First-principles data

compound, space group, case, method, remark, result, experimental value
L12 Pt3Mg, -, -, optB86b-vdW, -, atomic volume 15 Å³ per atom, Pt3Mg (P4/mmm): volume 14.00 Å³/atom (diffraction)
Ba2SrNa intermetallic, No. 99, -, optB88-vdW, -, atomic volume 53 Å³ per atom, -
ScYS3, R3c, -, PBEsol, -, Debye characteristic temperature from elastic data 342.9 K, -
ZnCdHg3STe4, Cm, -, r²SCAN, -, largest normal-mode wavenumber at the simulation cell's Brillouin-zone center 258.6 cm^-1; mixing energy relative to Cd2Hg3STe4 and Zn2Hg3STe4 in the Cm structure 2.452 meV/atom, -
Ti4NiAg, Cmmm, -, r²SCAN, -, DOS within ~0.2 eV of EF 0.661 states/eV per atom, -
MgZnSeTe, No. 9, -, LDA, -, atomic volume 26 Å³ per atom, -
K2PtTe2 (potassium platinum telluride), No. 71, -, CAM-B3LYP, -, calculated min. direct gap 5.034 eV, -
RuNi intermetallic, No. 156, -, SevenNet-l3i5 (machine-learned potential), -, atomic volume 13 Å³ per atom, -
CdTiSO6, No. 149, -, evGW0@PBEsol, -, calculated electronic band gap 4.1 eV, -
Li2Na2SeTe, No. 99, -, HSE06, -, calculated min. direct gap 2.354 eV, -
PbZn2HgSe2Te2, No. 8, -, r²SCAN, -, atomic volume 30 Å³ per atom, -
BaMn2Bi2, P-3m1, -, LDA, not the ground state, net magnetization 1.8 Bohr magnetons per atom, -
BaPtSe6, P-1, -, r²SCAN, -, formation energy -0.6 eV atom⁻¹, -
MgSiAs2, No. 33, -, r²SCAN, -, atomic volume 24 Å³ per atom, -
GdSeF, P4/nmm, -, r²SCAN, -, electron effective mass 0.38 m_e, -
beta-cristobalite SiO2, No. 122, sheared by +3% between the [110] and [001] axes, PBEsol, -, energy difference ΔE with respect to the unstrained lattice 0.945 meV/atom; shear stress 0.673 GPa, -